DFT results

| compound | symmetry | case | theory | remark | result | measured |
|---|---|---|---|---|---|---|
| cubic niobium nitride | - | - | DFT (PBEsol) | - | density of states within about 0.2 eV of the Fermi level 0.475 states/eV per atom; mean Fermi velocity 8.618 10⁵ m/s; shear modulus (Hill average) 149.3 GPa; Young's modulus (Hill average) 390.0 GPa; elastic constant C11 728.6 GPa; elastic constant C12 139.5 GPa | shear modulus 165 GPa (Voigt average of elastic constants measured by neutron scattering), Young's modulus 360 GPa (cubic, 298 K), C11 608 GPa (295 K, neutron scattering), C12 134 GPa (295 K, neutron scattering) |
| LaRu₃SiSb | P6̄m2, No. 187 | +1.6% uniaxial strain along [1-100] | DFT (PBEsol) | - | density of states within about 0.2 eV of the Fermi level 0.801 states/eV per atom; energy relative to the unstrained cell 2.202 meV/atom; uniaxial stress, positive in tension 2.510 GPa | - |
| ScNiO3 | R3 | on the lattice of GaNiO3 | DFT (PBE) | doubtful: the cells may be in different spin or electronic states, so their differences needn't come from the stated change | density of states within about 0.2 eV of the Fermi level 0.828 states/eV per atom; spin polarisation near the Fermi level -3.03 %; largest spin moment on one atom 0.797 μB | - |
| LiSc₂Ga₂ | P4/mbm, No. 127 | -1.2% biaxial strain in the (100) plane | WC | - | density of states within about 0.2 eV of the Fermi level 0.762 states/eV per atom | - |
| ZrNiSi2 | Pmn21 | - | DFT (LDA) | - | density of states within about 0.2 eV of the Fermi level 0.304 states/eV per atom | - |
| Na₂MnSnTe₄ | Cm, No. 8 | +5.4% shear strain between [010] and [100] | DFT (LDA) | - | density of states within about 0.2 eV of the Fermi level 0.427 states/eV per atom; spin polarisation near the Fermi level 38.37 %; largest spin moment on one atom 3.508 μB | - |
| TaWC | C2/m | -3.6% biaxial strain in the (001) plane, other dimensions held | DFT (PBE) | - | density of states within about 0.2 eV of the Fermi level 0.340 states/eV per atom; energy relative to the unstrained cell 87.39 meV/atom; mean in-plane stress, positive in tension -31.58 GPa | - |
| hexagonal tungsten carbide | - | - | DFT (LDA) | - | density of states within about 0.2 eV of the Fermi level 0.152 states/eV per atom; mean Fermi velocity 5.218 10⁵ m/s; Drude plasma energy (mean over directions) 3.279 eV; Drude plasma energy (in the basal plane) 3.306 eV; Drude plasma energy (along c) 3.223 eV; resistivity times mean free path, ρλ (mean over directions) 24.98 10⁻¹⁶ Ω m² | - |
| WRe7 | Pmmm | +3% uniaxial strain along [100] | DFT (PBE) | - | density of states within about 0.2 eV of the Fermi level 0.812 states/eV per atom | - |
| LaScTiBiO6 | Pm | - | rSCAN | doubtful | density of states within about 0.2 eV of the Fermi level 0.037 states/eV per atom | - |
| Hf₃TiN₄ | Pm3̄m, No. 221 | +1.2% uniaxial strain along [111] | WC | - | density of states within about 0.2 eV of the Fermi level 0.361 states/eV per atom | - |
| Sc₂ZnSi | P4/mmm, No. 123 | - | DFT (LDA) | - | density of states within about 0.2 eV of the Fermi level 0.644 states/eV per atom; mean Fermi velocity 2.907 10⁵ m/s | - |
| Pt₃PdGeSi₃ | Pm, No. 6 | +3% biaxial strain in the (100) plane | DFT (r2SCAN) | - | density of states within about 0.2 eV of the Fermi level 0.274 states/eV per atom | - |
| Li₂NiIn | F4̄3m, No. 216 | +2.4% biaxial strain in the (111) plane | DFT (r2SCAN) | - | density of states within about 0.2 eV of the Fermi level 0.453 states/eV per atom; mean Fermi velocity 6.975 10⁵ m/s | - |
| TiNbCo₄Al₂ | Pmm2, No. 25 | - | DFT (PBEsol) | - | density of states within about 0.2 eV of the Fermi level 0.935 states/eV per atom | - |
| RuPt | P-6m2 | at 2 GPa | AM05 | - | density of states within about 0.2 eV of the Fermi level 1.338 states/eV per atom; mean Fermi velocity 3.704 10⁵ m/s | - |
| FeRhPtAl | Pmmm | - | DFT (r2SCAN) | - | density of states within about 0.2 eV of the Fermi level 0.609 states/eV per atom; mean Fermi velocity 3.331 10⁵ m/s; spin polarisation near the Fermi level -72.78 %; largest spin moment on one atom 3.257 μB | - |
| LaGaPb | P63/mmc | on the lattice of LaCuPb | DFT (PBE) | - | density of states within about 0.2 eV of the Fermi level 0.346 states/eV per atom | - |
| CePd₂Ga₂ | P4/nmm, No. 129 | +1.5% biaxial strain in the (110) plane, other dimensions held | DFT (PBEsol) | doubtful: the average over energy may be far from the value at the Fermi level itself, and can even change the other way | density of states within about 0.2 eV of the Fermi level 1.739 states/eV per atom | - |
| Ta₂W₃CN₄ | Amm2, No. 38 | +0.5% uniaxial strain along [001] | revPBE | - | density of states within about 0.2 eV of the Fermi level 0.328 states/eV per atom | - |
| Hf3Zr2N5 | Immm | -4.5% uniaxial strain along [010] | DFT (r2SCAN) | - | density of states within about 0.2 eV of the Fermi level 0.282 states/eV per atom | - |
| antiperovskite Sc₃SnC | - | - | DFT (PBEsol) | - | density of states within about 0.2 eV of the Fermi level 0.486 states/eV per atom; shear modulus (Hill average) 87.56 GPa; Young's modulus (Hill average) 207.3 GPa; elastic constant C11 242.3 GPa; elastic constant C12 42.75 GPa; elastic constant C44 80.25 GPa | - |
| SnPbGe₂ | Pmm2, No. 25 | -0.8% biaxial strain in the (100) plane | DFT (PBEsol) | - | density of states within about 0.2 eV of the Fermi level 0.183 states/eV per atom; energy relative to the unstrained cell 0.848 meV/atom; mean in-plane stress, positive in tension -0.552 GPa | - |
| GeSb2Se4 | R-3m | +0.75% biaxial strain in the (0001) plane | DFT (PBEsol) | doubtful | density of states within about 0.2 eV of the Fermi level 0.334 states/eV per atom | - |